Simulation summary

Q: What does DFT (PBEsol) give for rhombohedral FNdO?
A: The largest spin moment on one atom is 2.831 μB.

Q: What does MACE-MPA-0 (machine-learned potential) give for AlGaLa2O6 (R-3) (remark: without LO-TO splitting)?
A: The highest zone-center phonon frequency is 688 cm⁻¹.

Q: What does DFT (PBEsol) give for K2MnS2 (Ibam) (-0.8% uniaxial strain along [100]) (remark: doubtful)?
A: The mean electron effective mass is 4.18 electron masses.

Task: estimate the DFT (PBE) result for Al3P3Zr10 (P-62m).
Answer: density 5.776 g/cm³, mean distance to the nearest neighbour 2.754 Å, lattice constant a 8.037 Å, lattice constant c 5.581 Å and mean distance from the P site to its 11 nearest neighbours 2.943 Å

Task: estimate the PBE+D3(BJ) result for Ga4Se3Te (P3m1) (-1.5% uniaxial strain along [1-100]).
Answer: energy relative to the unstrained cell 1.634 meV/atom and uniaxial stress, positive in tension -1.235 GPa

Q: What does DFT (PBE) give for HgSbTe2 (P-6m2) (remark: doubtful)?
A: The density of states within about 0.2 eV of the Fermi level is 0.788 states/eV per atom and the mean Fermi velocity is 3.257 10⁵ m/s.

Task: estimate the DFT (PBEsol) result for CrO3Pr (Pm-3m) (remark: doubtful).
Answer: density of states within about 0.4 eV of the Fermi level 1.415 states/eV per atom

Q: What does DFT (PBEsol) give for rock-salt NaF (Fm-3m) (remark: without LO-TO splitting)?
A: The highest zone-center phonon frequency is 243 cm⁻¹.
Measurements on NaF (Fm-3m) find a highest zone-centre phonon of 250.5 cm⁻¹.

Q: What does WC give for GaBAsSb (Immm)?
A: The calculated band gap is 0.00 eV.

Task: estimate the DFT (PBE) result for wurtzite ZnSe (P63mc) (-0.75% biaxial strain in the (0001) plane).
Answer: volume 24.0 Å³ per atom
In experiments on unstrained ZnSe (P63mc), the volume is 22.39 Å³/atom (diffraction).

Q: What does DFT (PBE) give for vacancy-ordered double perovskite Cs2TeCl6 (Fm-3m) (-0.8% uniaxial strain along [110])?
A: The calculated smallest direct gap is 2.873 eV.

Task: estimate the HSEsol result for ScInN2 (R-3m).
Answer: calculated band gap 3.01 eV

Q: What does PBE+D3(BJ) give for wurtzite GaN (P6_3mc) (+3% biaxial strain in the (11-20) plane)?
A: The volume is 12.0 Å³ per atom.
In the lab, unstrained GaN (P63mc) shows a volume of 11.52 Å³/atom (diffraction).

Q: What does PBE+U give for pyroxene-type FeGeO3?
A: The formation energy is -1.92 eV per atom.

Task: estimate the vdW-DF-cx result for PbSSeSn (R3m).
Answer: lowest optical phonon at the zone centre (negative if imaginary) 55.96 cm⁻¹

Q: What does PET-OMAD-S (machine-learned potential) give for LiSScTe (Pmm2)?
A: The formation energy is -1.35 eV per atom.

Task: estimate the GFN1-xTB (tight binding) result for SiSn (P3m1).
Answer: lowest optical phonon at the zone centre (negative if imaginary) 27.69 cm⁻¹

Task: estimate the revTPSS result for face-centered cubic Co.
Answer: density of states within about 0.2 eV of the Fermi level 1.070 states/eV per atom, mean Fermi velocity 4.035 10⁵ m/s, spin polarisation near the Fermi level -72.64 % and largest spin moment on one atom 1.688 μB
As measured, Co (cubic close-packed (fcc), nanocrystalline, Fm-3m) has an ordered moment of 1.8 μB (film, 21.6 nm, for Co, 300 K, SQUID magnetometry).

Q: What does PET-OMat-S (machine-learned potential) give for MoPt (P-6m2) (remark: without LO-TO splitting)?
A: The highest zone-center phonon frequency is 211 cm⁻¹.

Q: What does LAK give for PbSi5C6 (P3m1)?
A: The mean electron effective mass is 0.42 electron masses.

Q: What does DFT (PBEsol) give for In4O4SSe (Pmmm) (+2% biaxial strain in the (001) plane) (remark: doubtful)?
A: The density of states within about 0.2 eV of the Fermi level is 0.029 states/eV per atom and the energy relative to the unstrained cell is 8.026 meV/atom.

Q: What does DFT-LDA give for Pb8S2Se3Te3 (Pmm2) (+1% uniaxial strain along [001])?
A: The volume is 28.9 Å³ per atom.

Task: estimate the PET-OMat-S (machine-learned potential) result for CuPt-ordered AsIn2P.
Answer: elastic constant C44 25.08 GPa, Poisson's ratio (Hill average) 0.270, Vickers hardness (empirical estimate) 4.322 GPa, longitudinal speed of sound in a polycrystal 4.277 km/s, transverse speed of sound in a polycrystal 2.400 km/s and elastic Debye temperature 261.8 K

Task: estimate the MACE-MPA-0 (machine-learned potential) result for CuPt-ordered GaInAs2 (R3m).
Answer: volume 26.8 Å³ per atom